Calculated properties

## Ta5VRhNi (Pmm2)
r2SCAN results
avg. distance from Ta to its 14 NNs: 2.931 Å

## SrZnO2(10-10) surface (P3121), 16.3 Å thick layer
HSE06 results
calculated electronic band gap: 3.4 eV
experiment: SrZnO2 (Pnma): band gap 3.95 eV (nanostructure, optical absorption edge)

## AgBSe2, neutral Se vacancy (4-fold site) in a sheet, 32-atom cell, from the pure elements
LDA results
remark: doubtful: it includes the strain energy of another functional's geometry
formation enthalpy: 2.1 eV

## ZnInF5 (C2/c), neutral interstitial He (He_i), 28 atoms per supercell
HSE06 results
calculated largest energy gap near the Fermi level: 5.638 eV
calculated HOMO-LUMO energy gap ΔEHL: 5.638 eV

## TiCoSi (P21/m)
PBEsol results
frequency of the lowest Γ-point optical mode (negative values denote imaginary frequencies): 102.0 1/cm

## In2TeSe (R-3m), neutral In-site vacancy (V_In), 28-atom supercell, referenced to the pure elements
PET-OMat-S (machine-learned potential) results
formation enthalpy: 0.3 eV

## Cs4AlGa3H8 (Cm)
PBEsol results
average volume per atom: 22 Å^3/atom

## YNbSi(100) surface (P4/nmm), 5.9 Å thick layer
HSE06 results
electronic DOS in a window of about ±0.2 eV centered on the Fermi energy: 0.905 states/eV per atom

## Cu2HfSe3 (P21/m), 2D sheet, 2 monolayers
r2SCAN+D3(BJ)-ATM results
me*: 0.33 mₑ

## Ga7P2As4Sb (Cm), neutral P-on-Ga antisite defect (P_Ga) (site 7 of 7), 42-atom supercell, referenced to the pure elements
HSE06 results
remark: doubtful: it includes the strain energy of another functional's geometry
formation enthalpy: 3.0 eV

## CoCu3 (P-6m2)
r2SCAN results
aggregate compressional wave velocity VP: 5.271 km s⁻¹
vt (polycrystal): 2.621 km s⁻¹
Debye temperature (elastic): 389.9 K

## NbNi (P4/mmm)
r2SCAN results
average volume per atom: 14 Å^3/atom

## NbSn2Te3SSe2 (Cm)
r2SCAN results
remark: doubtful: it includes the strain energy of another functional's geometry
mixing energy relative to NbSn2S4Se2 and NbSn2Te4Se2 in the C2/m structure: -20.68 meV atom⁻¹

## BaPd3Ge (Imma), As incorporated on the Ge sublattice (As_Ge), on 1 of 6 sublattice sites
HSE06 results
energy of substitution: -0.5 eV

## Au5Ag6Ga, thin (001)-oriented layer, film thickness ca. 12 Å, Miller indices {110} in the underlying tetragonal lattice, Li substitution at the outermost Ag positions
r2SCAN results
workfunction: 3.8 eV

## Ag5Sn (R32), Pb substituting for Ag (next to 10 Ag and 2 Sn), 1 in 20
HSE06 results
energy of substitution: 0.4 eV

## FeAsO4(100) surface (Pmn21), 5.8 Å thick layer
r2SCAN results
remark: not the ground state
mean nearest-neighbour (NN) spacing: 1.737 Å
film thickness measured between the outermost atomic centers: 5.389 Å
shortest nearest-neighbor distance: 1.674 Å

## Sn2SSe3 (P3m1), neutral S vacancy (site 1 of 2), 36-atom cell, from the pure elements
LDA results
remark: doubtful: it includes the strain energy of another functional's geometry
formation enthalpy: 1.6 eV

## CdS (Pmmn), Se incorporated on the S sublattice (Se_S) (site 1 of 2), on 1 of 12 sublattice sites
HSE06 results
calculated largest energy gap near the Fermi level: 2.132 eV
calculated HOMO-LUMO energy gap ΔEHL: 2.132 eV
experiment: undoped CdS (greenockite, P63mc): band gap 2.4 eV

## Si5C7 (Pm), neutral C-site vacancy (V_C) (site 5 of 7), 24-atom supercell, Si-rich conditions
HSE06 results
remark: doubtful: it includes the strain energy of another functional's geometry
formation enthalpy: 2.5 eV

## CaNiO3 (I4/mcm), (100) surface, 5.0 Å film
HSE06 results
remark: doubtful: it includes the strain energy of another functional's geometry
specific surface energy: 0.8 J m⁻²

## AsOF (P21/c)
GW (G₀W₀@r2SCAN) results
calculated largest energy gap near the Fermi level: 6.602 eV
calculated HOMO-LUMO energy gap ΔEHL: 6.602 eV

## AgAuAl2 (P-1)
r2SCAN+SOC results
electronic DOS in a window of about ±0.4 eV centered on the Fermi energy: 0.203 states/eV per atom

## Ga5Al3N5P3 (P3m1), Si incorporated on the Ga sublattice (Si_Ga) (site 4 of 5), on 1 of 15 sublattice sites
HSE06 results
electronic DOS in a window of about ±0.4 eV centered on the Fermi energy: 0.072 states/eV per atom